Zr2Se (space group P6_3/mmc) | DFT-r2SCAN | mean atomic volume: 21.9 Å^3/atom; vs experimental value: Zr2Se (Pnnm): volume 19.91 Å³/atom (diffraction)